Calculated properties

Formula, Symmetry, System, measured, Theory, Remark, Result
Sc4BSb2, I4/mmm, -3% biaxial strain in the (100) plane, -, N12, -, mean atomic volume 19.7 Å³ per atom
hexagonal AuSrAs, P-6m2, 1 GPa, -, PBEsol, -, density of states N(E) averaged over approximately E_F ± 0.2 eV 0.159 states/eV per atom
trigonal V6TeSe, P3, -, -, HSE06, -, computed band gap 0.00 eV
C2HgN2Se2, P21/c, -, -, LDA, -, average electron effective mass 1.00 m0
hexagonal PbNiY, P63/mmc, -, -, LDA, -, computed band gap 0.00 eV
hexagonal Ag3Pt2Y3, P-62m, -, -, r2SCAN, -, density of states N(E) averaged over approximately E_F ± 0.2 eV 0.657 states/eV per atom
AgInSn, F-43m, -, -, PET-OMat-S (machine-learned potential), without LO-TO splitting, maximum zone-center phonon frequency (no LO-TO splitting) 120 cm^-1
triclinic ScSeTe, P-1, -, -, PBEsol, -, mean atomic volume 25.3 Å³ per atom
rhombohedral LaH2I, R-3m, -, -, r2SCAN+rVV10, -, formation enthalpy -1.22 eV/atom
orthorhombic Zn3Mg2S2Se3, Imm2, -, -, HSE06, -, computed band gap 2.98 eV
hexagonal Pb3BaO4, P-62c, -, -, HSE06, -, computed lowest direct band-gap energy E_dir 2.917 eV
orthorhombic PtCoMg4Ba2, Amm2, "44% unlike-species pairs, Amm2 ordering", -, MACE-MPA-0 (machine-learned potential), -, formation enthalpy -0.23 eV/atom
LaPt2Ni, P4/mmm, -, -, r2SCAN, -, C13 115.9 GPa; C33 220.4 GPa; C44 52.17 GPa; Voigt-Reuss-Hill Poisson ratio ν_VRH 0.340; polycrystalline longitudinal elastic wave velocity v_l 3.900 km s⁻¹; S-wave velocity of the polycrystalline material 1.921 km s⁻¹
orthorhombic TcLiO4, Cmcm, -, -, PBEsol, -, B_0 26 GPa
LiMgPt3Si, R3m, -, -, r2SCAN+D3(BJ), -, formation enthalpy -0.82 eV/atom
orthorhombic AlCdF5, Immm, -, -, SevenNet-l3i5 (machine-learned potential), without LO-TO splitting, maximum zone-center phonon frequency (no LO-TO splitting) 627 cm^-1
monoclinic C18H10Cl2N2O4, P21/c, 1.5 GPa, "C18H10Cl2N2O4 (P21/c) at ambient pressure: volume = 10.73 Å³/atom (305 K, diffraction)", SCAN+rVV10, -, mean atomic volume 9.1 Å³ per atom
tetragonal In5Ru4Fe, P4/mmm, 7.5 GPa, -, r2SCAN, -, net spin moment 0.26 μB per atom
As2SeTe2, R-3m, -, -, rVV10, -, mean atomic volume 27.9 Å³ per atom
orthorhombic Mg4SSe3, Pmm2, -, -, r2SCAN, -, mean atomic volume 25.3 Å³ per atom
triclinic Pb5GeO8, P-1, under biaxial strain of +2% in the (001) plane, -, rev-vdW-DF2, -, mean atomic volume 16.6 Å³ per atom
orthorhombic AgKO2, Pmmm, -, -, RPA@r2SCAN, -, formation enthalpy -0.74 eV/atom
MgHg3S4, R3m, "+2.4% biaxial strain in the (0001) plane, other dimensions held", -, AM05, -, energy relative to the unstrained structure 10.92 meV atom⁻¹; mean in-plane normal stress in the tension-positive convention 2.869 GPa
tetragonal Cu2AgAsSe4, P-42m, -, -, optB88-vdW, -, mean atomic volume 22.0 Å³ per atom
triclinic FeTeCl7, P1, 4 GPa, -, LDA, -, maximum local spin moment 3.561 Bohr magnetons
hexagonal HfCsCl3, P63/mmc, -, -, r2SCAN, doubtful, density of states N(E) averaged over approximately E_F ± 0.2 eV 0.419 states/eV per atom
orthorhombic SnBa3O4, Pmm2, -, -, r2SCAN, -, B_0 71 GPa
V15Fe, Cmmm, -, "V15Fe (alloy, Im-3m): shear modulus = 51.7 GPa (ultrasonic pulse-echo)", PET-OMat-S (machine-learned potential), -, Hill-averaged shear modulus G_H 21.47 GPa; Young's modulus E in the Hill approximation 61.88 GPa; Voigt-Reuss-Hill Poisson ratio ν_VRH 0.441; polycrystalline longitudinal elastic wave velocity v_l 5.623 km s⁻¹; S-wave velocity of the polycrystalline material 1.823 km s⁻¹; Debye temperature from elastic constants 261.6 K
orthorhombic Pt3Ti, Pmmn, -, -, MS0, -, computed band gap 0.00 eV
rhombohedral LaSiO, R-3m, -, -, RPA@r2SCAN, -, formation enthalpy -2.19 eV/atom
Sn3Si3N8, R3, -, -, r2SCAN, -, mean atomic volume 12.2 Å³ per atom
ScRhInAl4, P4/mmm, -, -, PET-OMat-S (machine-learned potential), -, Hill-averaged shear modulus G_H 53.22 GPa; Young's modulus E in the Hill approximation 134.5 GPa; C11 179.8 GPa; C12 45.46 GPa; C13 59.79 GPa; C33 164.3 GPa